Calculated properties

| Compound | Space group | Functional | Electronic permittivity by r2SCAN | experiment |
|---|---|---|---|---|
| MgO | - | r²SCAN | 2.99 | electronic permittivity 2.95 (rocksalt, single crystal, 295 K, infrared reflectance) |
| BiPO₄ | Pbcn | r²SCAN | 4.41 | - |